First-principles data

Mn2Ag4GaSn (R-3m) | PET-OMat-S (machine-learned potential) (remark: without LO-TO splitting) | highest phonon wavenumber at q = 0 (without LO–TO splitting): 164 cm⁻¹
ordered Ge0.5Si0.5O2 (#65), +1.2% uniaxial strain along [001] | rigid-ion Morse (force field) (remark: without LO-TO splitting) | highest phonon wavenumber at q = 0 (without LO–TO splitting): 999 cm⁻¹
La1 O4 Ta1 (#13), -0.5% uniaxial strain along [001] | PET-OMat-S (machine-learned potential) (remark: without LO-TO splitting) | highest phonon wavenumber at q = 0 (without LO–TO splitting): 766 cm⁻¹; vs measured: unstrained La1 O4 Ta1 (P21/c): highest zone-centre phonon = 832 cm⁻¹ (polycrystal, 97.5% dense, infrared reflectivity fit)
ordered PbS0.5Se0.5 (#59) | MACE-MPA-0 (machine-learned potential) (remark: without LO-TO splitting) | highest phonon wavenumber at q = 0 (without LO–TO splitting): 188 cm⁻¹
ScInSe2Te, sheet | PET-OMAD-S (machine-learned potential) (remark: without LO-TO splitting) | highest phonon wavenumber at q = 0 (without LO–TO splitting): 251 cm⁻¹
Al2 O2 Se1 (#139) | MACE-MPA-0 (machine-learned potential) (remark: without LO-TO splitting) | highest phonon wavenumber at q = 0 (without LO–TO splitting): 655 cm⁻¹
As4 La1 Mn4 Rb1 (#12) | MACE-MPA-0 (machine-learned potential) (remark: without LO-TO splitting) | highest phonon wavenumber at q = 0 (without LO–TO splitting): 258 cm⁻¹
Ge1 Ta1 (#216) | r2SCAN (remark: without LO-TO splitting) | highest phonon wavenumber at q = 0 (without LO–TO splitting): 244 cm⁻¹
In3Sn (Cmmm) | PBE (remark: without LO-TO splitting) | highest phonon wavenumber at q = 0 (without LO–TO splitting): 106 cm⁻¹
O2 Zr1 (#137) | CHGNet 0.3.0 (machine-learned potential) (remark: without LO-TO splitting) | highest phonon wavenumber at q = 0 (without LO–TO splitting): 580 cm⁻¹; vs measured: highest zone-centre phonon = 648 cm⁻¹ (tetragonal, powder, Raman spectroscopy)
Pb1 S4 Ti1 (#65) | MACE-MPA-0 (machine-learned potential) (remark: without LO-TO splitting) | highest phonon wavenumber at q = 0 (without LO–TO splitting): 314 cm⁻¹
ordered Ge0.9Si0.1 (#119) | LDA (remark: without LO-TO splitting) | highest phonon wavenumber at q = 0 (without LO–TO splitting): 394 cm⁻¹